DFT results

Task: estimate the DFT (r2SCAN) result for monoclinic Zr5NbC6 (C2/m).
Answer: density 6.76 g/cm³, energy above competing phases -7 meV/atom, cohesive energy 7.67 eV/atom and states at Fermi level 0.18 per eV per atom

Q: What does r2SCAN+U give for tetragonal Ni4(PO4)3 (I-42d)?
A: The formation energy is -1.93 eV/atom.

Q: What does DFT (r2SCAN) give for Th2PtP2 (P63/mmc)?
A: The shear modulus is 68 GPa and the Young's modulus is 176 GPa.

Task: estimate the derived from r2SCAN and from AFQMC on cohesion (with the RPA's size correction) result for BeZnSi2P4 (I-4).
Answer: cohesive energy per volume by AFQMC 0.224 eV/Å³

Q: What does the RPA on a reaction (on r2SCAN's orbitals) give for monoclinic Ag2TeS3 (Cc)?
A: The energy to give off solid S by the RPA is 0.07 eV per S atom.

Q: What does G0W0@HSE06 give for chalcopyrite LiGaTe2 (I-42d)?
A: The least direct gap by G0W0 from HSE06 is 3.11 eV and the excess of the least direct gap over the band gap by G0W0 from HSE06 is 0.00 eV.
In the lab, LiGaTe2 (I-42d) shows a band gap of 2.31 eV (chalcopyrite).

Task: estimate the DFT (r2SCAN) result for a hexagonal Y10NiAl3(21-32) slab (P63/mmc).
Answer: surface energy 1.16 J/m2

Task: estimate the diffusion Monte Carlo on cohesion (with LDA's fixed nodes) result for tetragonal Rb2K5O2Br3 (I4/mmm).
Answer: cohesive energy by diffusion Monte Carlo 2.91 eV per atom

Task: estimate the DFT (r2SCAN) result for an orthorhombic Hf2Co7(110) slab (Fmmm).
Answer: work function 4.35 eV

Task: estimate the DD-RSH-CAM with spin-orbit coupling result for orthorhombic MgAl2GeN4 (Pmn21).
Answer: calculated excess of the least direct gap over the band gap by DD-RSH-CAM 0.00 eV

Q: What does DFT (r2SCAN) give for ferroelectric LiTaO3?
A: The volume is 10.5 Å³/atom.
As measured, it has a volume of 10.56 Å³/atom (diffraction).

Q: What does r2SCAN+U give for monoclinic Ti2VO4 (C2/m)?
A: The magnetisation is 0.00 T and the lead of parallel spins over the best other order is -129 meV per magnetic atom.

Q: What does r2SCAN+rVV10 give for the (110) surface of BeGeN2 (Pna21) (remark: may be polar)?
A: The surface energy is 2.49 J/m2.

Q: What does DFT (r2SCAN) give for the (01-18) surface of LaHf3N4 (R-3m)?
A: The work function is 1.98 eV.

Task: estimate the r2SCAN+rVV10 result for a cubic antiperovskite Ca3PN(110) slab.
Answer: ionization energy 2.02 eV

Task: estimate the r2SCAN+DMFT at 600 K with a fixed double counting result for rhombohedral Y2Fe17 (R-3m).
Answer: magnetic ions' share of the states at the poorer edge of the gap by DMFT, taken as 0 if there is no gap or a wide band sets it 0.00 % and mean lasting moment of the Fe atoms by DMFT 1.29 μB